Compound & Space group & Case & Functional & Remark & Calculated energy band gap [eV] & expt. \\
\hline
Cs4Ge(P2Se6)2 & Pca21 & - & r²SCANh & - & 2.39 & Cs4Ge(P2Se6)2 (orthorhombic): band gap 2.0 eV \\
cotunnite-type thorium disulfide & - & - & hybrid DFT (HSE06) & - & 1.80 & - \\
kesterite-type CZTS & - & - & HSEsol & - & 1.42 & - \\
In$_2$Li$_2$GeS$_6$ & Cc & on the r2SCAN structure & DD-r²SCANH with spin-orbit coupling & - & 3.79 & band gap 3.45 eV \\
Nb$_3$Se$_5$Cl$_7$ & P2$_1$/m & on the r2SCAN+rVV10 structure & PBE0 & it relaxed far from the starting structure & 2.73 & band gap 1.49 eV (monoclinic, 300 K) \\
AgTe & Pnma & on the r2SCAN+rVV10 structure & GLLB-SC & - & 0.71 & band gap 0.73 eV (orthorhombic) \\
Na2CdSnS4 & C2 & on the r2SCAN+rVV10 structure & an optimally tuned hybrid with spin-orbit coupling & - & 3.81 & - \\
Cs3Nb2AsSe11 & Cc & - & DFT (PBEsol) & - & 1.09 & - \\
mercuric chloride & Pnma & on the r2SCAN+rVV10 structure & PBE0 & it relaxed far from the starting structure & 4.86 & band gap 4.4 eV \\
pyrochlore yttrium dititanate & Fd-3m & - & hybrid DFT (HSE06) & - & 4.55 & - \\
Th$_2$Cu$_3$K$_3$S$_7$ & Cmcm & on the r2SCAN structure & HSE06 with spin-orbit coupling & - & 2.32 & optical gap 2.49 eV (at an unstated temperature, by optical spectroscopy) \\
chalcopyrite cadmium tin phosphide & I-42d & - & DFT (PBEsol) & - & 0.36 & band gap 1.17 eV \\
hexagonal yttrium manganite & P6$_3$cm & on the r2SCAN+U structure & hybrid DFT (HSE06) & - & 2.59 & optical gap 1.28 eV (hexagonal, single crystal, 298 K, absorption edge) \\
monoclinic barium orthotitanate & - & - & DFT (PBEsol) & - & 4.24 & - \\
orthorhombic palladium diselenide & Pbca & - & BEEF-vdW & - & 0.27 & band gap 0.49 eV (layered pentagonal, 300 K, photoconductor spectral response) \\
Mn3Al2Si3O12 & Ia-3d & - & revPBE & - & 2.61 & - \\